Computed values

We ran PBE on β-silicon nitride ((0001) plane strained biaxially by -1.5%) and found that its softest optical mode frequency at q = 0 (negative if unstable) is 166.0 1/cm and its average electronic part of the relative permittivity is 4.254. Experimentally, unstrained Si3N4 (P63/m) has an electronic permittivity of 4.
When hcp nickel (P63/mmc) (antiferromagnetic order between adjacent (11-20) planes) is calculated with PBE, the total magnetic moment per atom is 0.00 μB/atom. When Ni (Fm-3m) is measured, the saturation moment per atom is 0.6 μB (bulk value).
When FeCoB2 (P21/m) (+2.4% biaxial strain in the (010) plane, other dimensions held) is calculated with PBEsol, the total magnetic moment per atom is 0.00 μB/atom.
When a 2D sheet of VCl3 (vanadium(III) chloride) (with the lattice vectors of CrCl3) is calculated with PBE, the average nearest-neighbor distance is 2.379 Å, the vertical distance between the top and bottom atoms is 2.734 Å and the mean distance d_avg of the 6 nearest atoms from the V site is 2.379 Å.